Simulation summary

formula & symmetry & case & functional & volume [Å³/atom] & observed \\
\hline
GeSSe & Cc & - & PBE & 27.4 & - \\
CsCl-type nickel titanium & - & under an applied pressure of 9 GPa & PET-OMAD-S (machine-learned potential) & 12.5 & TiNi (P21/m) at ambient pressure: volume 13.64 Å³/atom (diffraction) \\
BGa$_2$InN$_4$ & P3m1 & - & PET-OMat-S (machine-learned potential) & 11.3 & - \\
LiNaNbO$_6$Ta & R3 & (10$\bar{1}$0) plane strained biaxially by +2% & PET-OMAD-S (machine-learned potential) & 11.7 & - \\